At the PBEsol level, Sn2GeSi (space group R3m) (at 0.5 GPa) shows a lowest optical phonon frequency at Γ (imaginary shown as negative) of 44.68 cm^-1.
According to SevenNet-0 (machine-learned potential), Zn2Be2S3Se (space group P3m1) has a c44 of 29.96 GPa, a polycrystalline Poisson's ratio ν (Hill average) of 0.293, a longitudinal sound velocity v_l (polycrystalline) of 5.557 km s⁻¹, a transverse acoustic velocity v_T in polycrystalline form of 3.006 km s⁻¹ and a θ_D^el of 380.0 K.
At the SevenNet-0 (machine-learned potential) level, MoN (space group P63/mmc) (+1.6% uniaxial strain along [0001]) shows a volume of 10 A^3/atom. In the lab, unstrained MoN (P63mc) shows a volume of 10.01 Å³/atom (diffraction).
According to PBEsol, In4Cu (space group C2/m) (at 6 GPa) has a volume of 20 A^3/atom.